Computed values

rock-salt cesium chloride (space group Fm-3m, no. 225), uniaxial [111] strain of -0.5% / CHGNet 0.3.0 (machine-learned potential) / mean atomic volume: 45.0 Å^3/atom [measured: unstrained CsCl (Fm-3m): volume = 43.24 Å³/atom (diffraction)]